DFT results

Task: estimate the HSE06 result for ordered In0.25Al0.75As0.5Sb0.5 (space group R3m) (+3% equibiaxial strain in (0001), other strain components zero) (remark: without LO-TO splitting).
Answer: highest-frequency Γ mode without LO–TO splitting 351 cm⁻¹

Q: What does r²SCAN give for AgRh2Y3 (space group P4/mmm) (biaxial ε_∥ = +1.5%, (001) plane) (remark: without LO-TO splitting)?
A: The highest-frequency Γ mode without LO–TO splitting is 197 cm⁻¹.

Q: What does PET-OMat-S (machine-learned potential) give for C4HfMo3 (space group Cmmm) (remark: without LO-TO splitting)?
A: The highest-frequency Γ mode without LO–TO splitting is 686 cm⁻¹.

Task: estimate the GFN1-xTB (tight binding) result for ordered Bi2Se0.5Te2.5 (space group R-3m) (uniaxial strain ε = -0.8% along [1-100]) (remark: without LO-TO splitting).
Answer: highest-frequency Γ mode without LO–TO splitting 214 cm⁻¹

Task: estimate the PET-OMat-S (machine-learned potential) result for K2Mg3P4Pb (space group C222) (remark: without LO-TO splitting).
Answer: highest-frequency Γ mode without LO–TO splitting 328 cm⁻¹

Task: estimate the PBEsol result for AuIrS2 (space group R-3m) (remark: without LO-TO splitting).
Answer: highest-frequency Γ mode without LO–TO splitting 462 cm⁻¹

Q: What does r²SCAN give for ordered Zn0.2Hg0.8Se0.4Te0.6 (space group I-4m2) (remark: without LO-TO splitting)?
A: The highest-frequency Γ mode without LO–TO splitting is 177 cm⁻¹.

Task: estimate the r²SCAN result for FInMoO4 (space group C2/m) (at 3 GPa) (remark: without LO-TO splitting).
Answer: highest-frequency Γ mode without LO–TO splitting 1001 cm⁻¹

Task: estimate the PBEsol result for L21 AlCo2Mn (biaxial ε_∥ = +2.4%, (111) plane) (remark: without LO-TO splitting).
Answer: highest-frequency Γ mode without LO–TO splitting 362 cm⁻¹

Q: What does PBEsol give for w-indium(III) nitride (remark: without LO-TO splitting)?
A: The highest-frequency Γ mode without LO–TO splitting is 562 cm⁻¹.
In the lab, InN (F-43m) shows a highest zone-centre phonon of 457 cm⁻¹ (film, Raman scattering).

Task: estimate the PBEsol result for CrCdGaF6 (space group P312) (remark: without LO-TO splitting).
Answer: highest-frequency Γ mode without LO–TO splitting 486 cm⁻¹

Q: What does HSE06 give for BaLa2Mg3 (space group P4/mmm) (-4.5% strain along the [110] axis, no transverse cell relaxation) (remark: without LO-TO splitting)?
A: The highest-frequency Γ mode without LO–TO splitting is 222 cm⁻¹.

Q: What does PET-OMat-S (machine-learned potential) give for As2LaNiTi (space group I-4m2) (remark: without LO-TO splitting)?
A: The highest-frequency Γ mode without LO–TO splitting is 302 cm⁻¹.

Task: estimate the r²SCAN result for coesite (SiO2) (space group C2/c) (+2.4% biaxial strain in the (100) plane) (remark: without LO-TO splitting).
Answer: highest-frequency Γ mode without LO–TO splitting 1180 cm⁻¹
In experiments on unstrained SiO2 (P42/mnm), the highest zone-centre phonon is 966.2 cm⁻¹ (Raman).

Q: What does r²SCAN give for Cu4Ti3 (space group I4/mmm) (remark: without LO-TO splitting)?
A: The highest-frequency Γ mode without LO–TO splitting is 322 cm⁻¹.

Q: What does r²SCAN give for scheelite-type CaMoO4 (space group I41/a) (+2% biaxial strain in the (110) plane) (remark: without LO-TO splitting)?
A: The highest-frequency Γ mode without LO–TO splitting is 891 cm⁻¹.
Experimentally, unstrained CaMoO4 (I41/a) has a highest zone-centre phonon of 879 cm⁻¹ (spontaneous Raman).

Task: estimate the SOGGA result for ZrCo2P2 (space group I4/mmm) (remark: without LO-TO splitting).
Answer: highest-frequency Γ mode without LO–TO splitting 499 cm⁻¹

Task: estimate the PET-OMat-S (machine-learned potential) result for BeHg3Se2Te2 (space group Cmm2) (remark: without LO-TO splitting).
Answer: highest-frequency Γ mode without LO–TO splitting 441 cm⁻¹

Q: What does PBEsol give for ordered FrCs1.5Rb0.5H3 (space group Cm) (remark: without LO-TO splitting)?
A: The highest-frequency Γ mode without LO–TO splitting is 710 cm⁻¹.

Task: estimate the PBEsol result for ordered Cd0.2Zn0.8Se0.8Te0.2 (space group R3m) (at 1 GPa) (remark: without LO-TO splitting).
Answer: highest-frequency Γ mode without LO–TO splitting 233 cm⁻¹

Q: What does PET-OMat-S (machine-learned potential) give for MgNi2Si2 (space group I4/mmm) (remark: without LO-TO splitting)?
A: The highest-frequency Γ mode without LO–TO splitting is 482 cm⁻¹.

Task: estimate the HSE06 result for Rb2CsKAg4S4 (space group C2/m) (+2% biaxial strain in the (100) plane) (remark: without LO-TO splitting).
Answer: highest-frequency Γ mode without LO–TO splitting 246 cm⁻¹

Q: What does PBEsol give for indium bismuthide (InBi) (space group P4/nmm) (biaxial ε_∥ = +1.6%, (001) plane) (remark: without LO-TO splitting)?
A: The highest-frequency Γ mode without LO–TO splitting is 112 cm⁻¹.

Q: What does r²SCAN give for AgAsCu2Te4 (space group I-42m) (+1.6% equibiaxial strain in (001), other strain components zero) (remark: without LO-TO splitting)?
A: The highest-frequency Γ mode without LO–TO splitting is 187 cm⁻¹.

Q: What does EAM (force field) give for AgCu5 (space group P4/mmm) (at 5 GPa) (remark: without LO-TO splitting)?
A: The highest-frequency Γ mode without LO–TO splitting is 272 cm⁻¹.

Task: estimate the SevenNet-0 (machine-learned potential) result for Cu2HgPbS4 (space group I-42m) (at 3 GPa) (remark: without LO-TO splitting).
Answer: highest-frequency Γ mode without LO–TO splitting 278 cm⁻¹

Q: What does EAM (force field) give for AlMg4 (space group Immm) (remark: without LO-TO splitting)?
A: The highest-frequency Γ mode without LO–TO splitting is 268 cm⁻¹.

Task: estimate the MACE-MPA-0 (machine-learned potential) result for Cr3FeW2 (space group Amm2) (in the W2Cr3Mo lattice) (remark: without LO-TO splitting).
Answer: highest-frequency Γ mode without LO–TO splitting 249 cm⁻¹

Task: estimate the r²SCAN result for RbBrF2 (space group P63/mmc) (+0.75% shear strain between [0001] and [1-100]) (remark: without LO-TO splitting).
Answer: highest-frequency Γ mode without LO–TO splitting 503 cm⁻¹

Task: estimate the HSE06 result for PPt5Ti (space group P4/mmm) (remark: without LO-TO splitting).
Answer: highest-frequency Γ mode without LO–TO splitting 354 cm⁻¹

Task: estimate the HSE06 result for Au3Ti2 (space group C2/m) (remark: doubtful; without LO-TO splitting).
Answer: highest-frequency Γ mode without LO–TO splitting 230 cm⁻¹

Q: What does PBEsol give for Al3As5BGa (space group R3m) (biaxial ε_∥ = +1.5%, (0001) plane) (remark: without LO-TO splitting)?
A: The highest-frequency Γ mode without LO–TO splitting is 619 cm⁻¹.